Crystal	Symmetry	Case	Method	Remark	Result	observed
KPt3Ga2	P6/mmm	(11-21) surface	r2SCAN	-	workfunction 3.87 eV	-
CaHfN2	R-3m	-	r2SCAN	-	mean atomic volume 13.0 A^3/atom	-
Rb2AuCd	Cmcm	-	r2SCAN+rVV10	-	ρ 5.45 g/cm^3; E_hull (compound itself excluded from the hull) 37 meV/atom; cohesion energy 1.83 eV/atom; Fermi-level density of states 0.43 per eV per atom	-
AgCu2SbTe4	I-42m	neutral Te vacancy, Te-rich	r2SCAN+rVV10	-	formation energy E_f 1.12 eV	-
Zr3O2	P6_3/mmc	nonmagnetic calculation	r2SCAN+rVV10	-	theoretical bandgap 0.00 eV	-
Hg5Te4S	R3m	-	r2SCAN+rVV10	-	ρ 7.82 g/cm^3; E_hull (compound itself excluded from the hull) 34 meV/atom; cohesion energy 1.82 eV/atom; Fermi-level density of states 0.02 per eV per atom	-
NdIr2	Fd-3m	(111) surface	r2SCAN	-	surface energy σ 1.94 J/m^2	-
La4ScTe5	R-3m	-	r2SCAN+rVV10	-	modulus of rigidity (G) 25 GPa; E-modulus 67 GPa	-
Li3Nb6O11	P-3m1	-	r2SCAN	-	mean atomic volume 11.6 A^3/atom	-
GaMoO4	I4_1md	-	r2SCAN+U+rVV10 (on a learned potential's structures, which DFT didn't relax again where its forces were small, with any size correction from that potential's own relaxations)	-	O vacancy migration barrier along the lowest-energy path 1.05 eV	-
KPt2S3	R-3m	-	r2SCAN+rVV10	-	incompressibility 41 GPa	-
Ba2Ti3O8	C2/m	-	HSE06	-	theoretical minimum vertical gap between the valence and conduction bands 4.37 eV; theoretical band-gap energy (incl. SOC) 4.32 eV	-
Cd3ZnS4	P-43m	-	DD-r2SCANH with spin-orbit coupling	-	theoretical bandgap 2.86 eV	-
Zr2MoIn	Fm-3m	(110) surface	r2SCAN	on (110), with the saddle 0.63 eV below the gas	kinetic barrier to dissociative adsorption of NH3 gas with the r2SCAN meta-GGA 0.00 eV	-
ScHf6N8	Fm-3m	P in an interstitial position	r2SCAN	-	binding energy of a single interstitial P atom -2.80 eV; volume occupied by a single inserted P atom 6.1 Å^3; ΔM_tot of the cell on adding one P atom 0.00 μB	-
Ag3TaS4	P-43m	neutral Ta vacancy	r2SCAN	-	net moment change per monovacancy (ΔM_vac) 1 μB	-
AgMgGaTe3	Cm	-	r2SCAN+rVV10	-	ΔEf -0.51 eV/atom	-
Ga24RuB7N32	P1	-	r2SCAN	-	ΔEf -0.54 eV/atom	-
In2V2O7	Fd-3m	-	r2SCAN+U+rVV10	-	largest site-resolved magnetic moment 0.82 μB; saturation magnetization 0.20 T; ferromagnetic stabilization energy relative to the lowest competing magnetic order 3 meV per magnetic atom	-
Sc3GaN2	P6_3/mmc	(10-10) surface	the study of a molecule's splitting in DFT (r2SCAN, on a path from the gas that only a learned potential relaxed)	on (10−10)	kinetic barrier to dissociative adsorption of H2 gas with the r2SCAN meta-GGA 0 eV	-
La5IrSe4	I4/m	(130) surface	r2SCAN	-	workfunction 2.63 eV	-
chalcopyrite MgSiP2	I-42d	-	r2SCAN	-	mean atomic volume 20.8 A^3/atom	volume 20.65 Å³/atom (diffraction)
Y3AgN	Imma	(010) surface	r2SCAN	-	surface energy σ 1.17 J/m^2	-
ZnBe3Se4	P-43m	Be-site Li	a hydrogen-like model (on r2SCAN's band mass)	a hydrogen-like estimate	energy separation between the deepest defect level and the nearest band edge 0.19 eV; acceptor ionization energy 0.19 eV	-
CrO(PO4)	P4/n	(001) surface	r2SCAN+rVV10	-	surface energy σ 0.23 J/m^2	-
NiSeO4	Cmcm	-	r2SCAN+U	-	mean atomic volume 11.7 A^3/atom	volume 11.58 Å³/atom (diffraction)
Ba3GaO5	I4/mcm	-	r2SCAN	-	ρ 6.02 g/cm^3; E_hull (compound itself excluded from the hull) 56 meV/atom; cohesion energy 5.07 eV/atom; Fermi-level density of states 0.58 per eV per atom	-
Co6Sn2B	Fm-3m	(110) surface	r2SCAN	-	surface energy σ 1.72 J/m^2	-
PtAlO2	R-3m	-	r2SCAN	-	ΔEf -2.20 eV/atom	-
A15 Zr3Au	-	-	r2SCAN	-	mean atomic volume 20.9 A^3/atom	volume 20.64 Å³/atom (diffraction)
Ti4CrBi2	I4/mcm	(110) surface	r2SCAN	-	surface energy σ 0.94 J/m^2	-
La4Al2O9	P2_1/c	(001) surface	r2SCAN	-	surface energy σ 1.10 J/m^2	-